DFT results

monoclinic Sn2CdBeSb3As (Cm) / MACE-MPA-0 (machine-learned potential) / polycrystalline shear wave velocity 1.746 km/s / Debye temperature ΘD from the average sound velocity 187.7 K
SrPdTe (F-43m) / PBEsol / formation energy per atom -1.0 eV/atom
tetragonal SnIn2MgAs4 (I-42m), (001) plane strained biaxially by +1.5%, remaining dimensions unchanged / PBEsol / E_strained − E_unstrained 4.362 meV/atom / mean in-plane normal stress in the tension-positive convention 1.606 GPa
monoclinic GaNa4ICl4 (C2/m) / PET-MAD-S 1.6 (machine-learned potential) / formation energy per atom -1.7 eV/atom
rhombohedral LuK2RbBr6 (R3) / r2SCAN / formation energy per atom -2.2 eV/atom
HgZn4STe4 (R3m), -0.5% uniaxial strain along [1-100] / r2SCAN50+SOC / atomic volume 28 Å³/atom
rhombohedral ordered Ga0.6Al0.4P0.4Sb0.6 (R3m) / r2SCAN / electronic density of states near the Fermi level (within about 0.2 eV) 0.025 states/eV per atom
Hf3Co3Ni3In2Ga (Imm2) / LDA / net magnetization 0.0 μB per atom
tetragonal ZnCoMn2 (P4mm), biaxial ε∥ = -0.75%, (100) plane / r2SCAN / minimum optical phonon frequency ω_min at the Γ point (imaginary modes negative) 167.2 cm^-1
rhombohedral Sn4Au2Pd (R-3m) / r2SCAN / a-axis lattice constant 4.435 Å / c-axis length 28.35 Å / density ρ 10.06 g/cm3 / mean nearest-neighbour distance 2.768 Å / minimum distance from Pd to its nearest neighbors 2.759 Å / first-shell Pd bond distance (max.) 2.810 Å
rhombohedral AgBa2Sb (R3m) / PBEsol / Debye temperature ΘD from the average sound velocity 127.4 K
orthorhombic MoNb (Amm2) / LDA / electronic density of states near the Fermi level (within about 0.2 eV) 0.648 states/eV per atom
LiNbO3-type SnZnO3 (R3c) / AK13 / mean electronic dielectric constant ε∞ 4.038 / static refractive index n(0) averaged over directions 2.010
tetragonal ordered Hf0.75Zr0.25GeSb (I4mm), pressurized to 3 GPa / r2SCAN+SOC / electronic density of states near the Fermi level (within about 0.4 eV) 0.319 states/eV per atom
trigonal HfZr2C2N (P-3m1), lattice fixed to that of Zr2NbC2N / OFR2 / calculated band-gap energy 0.0 eV
tetragonal Hf3Si2 (P4/mbm), biaxial ε∥ = +0.5%, (001) plane / MS-PBEl / electronic density of states near the Fermi level (within about 0.2 eV) 0.701 states/eV per atom / E_strained − E_unstrained 0.721 meV/atom / mean in-plane normal stress in the tension-positive convention 1.130 GPa
trigonal Zn2Hg4S3Se3 (P3m1), biaxial ε∥ = -0.75%, (0001) plane / Stillinger-Weber (force field) / E_strained − E_unstrained 1.005 meV/atom / mean in-plane normal stress in the tension-positive convention -0.864 GPa
Ti5Te (Cmmm), at 8 GPa / optB88-vdW / atomic volume 17 Å³/atom
orthorhombic AlZnCa (Imma) / r2SCAN / electronic density of states near the Fermi level (within about 0.2 eV) 0.390 states/eV per atom / unscreened plasma energy averaged over polarisation directions 5.280 eV / directionally averaged resistivity–mean free path product 13.68 10⁻¹⁶ Ω m²
TiMnO3-I / vdW-DF2 / highest spin moment of any atom 4.377 Bohr magnetons [measured: ordered moment = 4.55 μB (trigonal, for Mn, 4.2 K)]
Mo2RuIr5Al4 (I4/mmm) / optPBE-vdW (remark: doubtful) / ΔE_mix vs. P4/mmm MoIr3Al2 and P4/mmm MoRu3Al2 -16.08 meV/atom
BiNbO4 (Cmc21) / PET-OMAD-S (machine-learned potential) / atomic volume 14 Å³/atom [measured: BiNbO4 (P-1): volume = 13.55 Å³/atom (diffraction)]
tetragonal ordered Si2.5Ge0.5C2 (I-4m2) / PBEsol / atomic volume 12 Å³/atom
NaCdP (P63/mmc) / GAM / harmonic mean of the directional hole effective masses 0.120 m_e / arithmetic mean of the Voigt and Reuss shear moduli 15.69 GPa / Hill Young's modulus EH 39.88 GPa / elastic tensor component C11 92.43 GPa / elastic tensor component C12 49.47 GPa
SbF3 (Ama2), at 1.5 GPa / G0W0+BSE / Eb^exc of the direct-exciton ground state 1.088 eV / index of refraction at 589 nm (excitons included) 1.810 [measured: SbF3 (Ama2) at ambient pressure: refractive index = 1.574 (at 589 nm, least principal value)]
cubic ZnNiAs (F-43m) / MACE-MPA-0 (machine-learned potential) / formation energy per atom -0.2 eV/atom
K3Ta2SbO9 (P-3m1) / r2SCAN / density ρ 6.545 g/cm3 / mean nearest-neighbour distance 2.153 Å / a-axis lattice constant 5.628 Å / c-axis length 6.891 Å / average of the 6 shortest interatomic distances from the Sb site 1.987 Å
Y2BiO2 (I4/mmm) / r2SCAN-L / atomic volume 20 Å³/atom
rhombohedral YCsTe2 (R3m) / r2SCAN / electron effective mass 0.52 m_e
tetragonal ordered In0.25Ga0.25Al0.5Sb (P-4m2) / LDA / arithmetic mean of the Voigt and Reuss shear moduli 29.80 GPa / Hill Young's modulus EH 75.48 GPa / elastic tensor component C11 99.36 GPa / elastic tensor component C12 22.62 GPa / elastic tensor component C13 39.95 GPa
LuWN3 (Pm) / HSE06 / calculated Eg^dir 1.612 eV / harmonic mean of the directional hole effective masses 0.450 m_e
orthorhombic FeCaSrBaO5 (Imm2), pressurized to 8 GPa / PET-OMat-S (machine-learned potential) / minimum optical phonon frequency ω_min at the Γ point (imaginary modes negative) 95.59 cm^-1